Calculated properties

elpasolite Cs₂LiLaBr₆ was studied in DFT (r2SCAN), where its crystallographic density Dx equals 4.080 g/cc, its avg. NN distance rNN equals 3.012 angstrom, its unit cell dimension a equals 11.32 angstrom and its Br-site bond length averaged over the 2 nearest neighbours equals 2.830 angstrom. Measurements on it find a = 11.289 Å (cubic elpasolite, X-ray diffraction refinement). Measurements on Cs2LiLaBr6 (elpasolite, Fm-3m) find a density of 4.2 g/cm³ (single crystal, Ce-doped).
In2Si2O7 (space group C2/m) was studied in DFT-PBEsol, where its crystallographic density Dx equals 4.995 g/cc, its avg. NN distance rNN equals 1.722 angstrom, its unit cell dimension a equals 6.632 angstrom, its b-axis length equals 8.649 angstrom, its unit-cell edge length c equals 4.725 angstrom and its conventional-cell β equals 102.7 degrees. In experiments on it, the density is 5112 kg/m³ and a = 6.626, b = 8.604, c = 4.707 Å (single crystal, 300 K, single-crystal X-ray diffraction, on the paper's own axes).
InCuSnBi (space group P3m1) was studied in DFT (r2SCAN), where its crystallographic density Dx equals 8.364 g/cc, its avg. NN distance rNN equals 2.776 angstrom, its unit cell dimension a equals 4.495 angstrom, its unit-cell edge length c equals 5.742 angstrom and its In-site bond length averaged over the 8 nearest neighbours equals 3.082 angstrom.
Within DFT (LDA), ordered BaHf₀.₂₅Zr₀.₇₅O₃ (space group Im3̄m) ((001) in-plane biaxial strain of +1%) is found to have a crystallographic density Dx of 6.820 g/cc, an avg. NN distance rNN of 2.250 angstrom, a shortest bond length from O to its first coordination sphere of 2.055 angstrom, a longest O bond length in the first coordination shell of 2.109 angstrom and a (001) out-of-plane strain of -0.484 %.
Within DFT-PBEsol, CuGa₄ (space group Im3̄m) is found to have a crystallographic density Dx of 6.421 g/cc, an avg. NN distance rNN of 2.432 angstrom, a unit cell dimension a of 5.616 angstrom and a Cu-site bond length averaged over the 8 nearest neighbours of 2.432 angstrom.
Within rev-vdW-DF2, YGe₂InTe₅ (space group P3m1) is found to have a crystallographic density Dx of 6.044 g/cc, an avg. NN distance rNN of 2.955 angstrom, a unit cell dimension a of 4.275 angstrom, a unit-cell edge length c of 17.13 angstrom and an Y-site bond length averaged over the 6 nearest neighbours of 3.077 angstrom.
ZnGeAs₂ (space group R3m) was studied in DFT-PBEsol, where its crystallographic density Dx equals 5.285 g/cc, its avg. NN distance rNN equals 2.417 angstrom, its unit cell dimension a equals 4.015 angstrom, its unit-cell edge length c equals 19.44 angstrom and its smallest separation between any zinc atom and another atom equals 2.381 angstrom. In experiments on ZnGeAs2 (chalcopyrite, I-42d), the density is 5.32 g/cm³.
HfGe (space group Fm3̄m) was studied in DFT-PBEsol, where its crystallographic density Dx equals 10.80 g/cc, its avg. NN distance rNN equals 2.683 angstrom, its unit cell dimension a equals 5.365 angstrom and its Ge-site bond length averaged over the 6 nearest neighbours equals 2.683 angstrom.
Within DFT-PBEsol, ordered In₀.₅Sc₀.₂₅Al₀.₂₅N (space group Pm) is found to have a crystallographic density Dx of 5.369 g/cc, an avg. NN distance rNN of 2.001 angstrom, a unit cell dimension a of 5.858 angstrom, a b-axis length of 3.385 angstrom, a unit-cell edge length c of 5.932 angstrom and a conventional-cell β of 109.9 degrees.
Ga4SbP3 (space group P-43m) was studied in DFT-PBEsol, where its crystallographic density Dx equals 4.661 g/cc, its avg. NN distance rNN equals 2.408 angstrom, its unit cell dimension a equals 5.602 angstrom and its Ga-site bond length averaged over the 4 nearest neighbours equals 2.428 angstrom.
Within DFT-PBEsol, RuNi₃Ge₂Si₂ (space group Pm) is found to have a crystallographic density Dx of 7.731 g/cc, an avg. NN distance rNN of 2.335 angstrom, a unit cell dimension a of 5.522 angstrom, a b-axis length of 3.094 angstrom, a unit-cell edge length c of 6.016 angstrom and a conventional-cell β of 90.04 degrees.
Within DFT (r2SCAN), SnSi₅ (space group P6̄m2) is found to have a crystallographic density Dx of 3.219 g/cc, an avg. NN distance rNN of 2.395 angstrom, a unit cell dimension a of 3.956 angstrom, a unit-cell edge length c of 19.73 angstrom and a Sn-site bond length averaged over the 4 nearest neighbours of 2.530 angstrom.